{"formula": "CaMg₂P₂", "sg": "P3̄m1, trigonal", "case": "-1.2% uniaxial strain along [0001]", "xc": "PBEsol", "calculated band gap [eV]": 1.18}
{"formula": "Au4GeBi2S", "sg": "I-42m", "case": "on the lattice of In4GeBi2S", "xc": "r2SCAN+D3(BJ)-ATM", "calculated band gap [eV]": 0.00}
{"formula": "Cd₃Se₂Te", "sg": "P3m1, trigonal", "case": "+3% biaxial strain in the (0001) plane, other dimensions held", "xc": "WC", "remark": "doubtful: the gap is so narrow that the bands may be crossed or inverted", "calculated band gap [eV]": 0.12}
{"formula": "orthorhombic perovskite LaScO₃", "xc": "RS-DDH", "calculated band gap [eV]": 6.32, "experiment": "band gap = 6.0 eV (onset of optical conductivity)"}
{"formula": "SnSe", "sg": "Fmm2, orthorhombic", "case": "at 3 GPa", "xc": "rev-vdW-DF2", "calculated band gap [eV]": 0.00, "experiment": "SnSe (Pnma): band gap = 0.92 eV (single crystal, grown by chemical vapour transport)"}
{"formula": "ordered Cd₀.₅Hg₀.₅S₀.₇₅Te₀.₂₅", "sg": "Pc, monoclinic", "xc": "HISS", "calculated band gap [eV]": 1.53}
{"formula": "CaAgCdSi2", "sg": "I-4m2", "xc": "mBEEF", "calculated band gap [eV]": 0.00}
{"formula": "ordered GaP₀.₈Sb₀.₂", "sg": "Imm2, orthorhombic", "case": "+1% biaxial strain in the (100) plane, other dimensions held", "xc": "DD-r2SCANH", "calculated band gap [eV]": 1.36}
{"formula": "ordered K₂Se₀.₅Te₀.₅", "sg": "R3̄m, rhombohedral", "xc": "r2SCAN+D3(BJ)", "calculated band gap [eV]": 2.50}
{"formula": "La₂S₂Se", "sg": "Immm, orthorhombic", "xc": "HSEsol", "calculated band gap [eV]": 2.93}
{"formula": "cubic CdTe", "case": "+0.8% uniaxial strain along [110]", "xc": "PBEsol", "calculated band gap [eV]": 0.62, "experiment": "unstrained CdTe (sphalerite, F-43m): band gap = 1.5 eV (at Γ)"}
{"formula": "CaH₂", "sg": "P4₂/mnm, tetragonal", "xc": "r²SCAN", "calculated band gap [eV]": 3.30}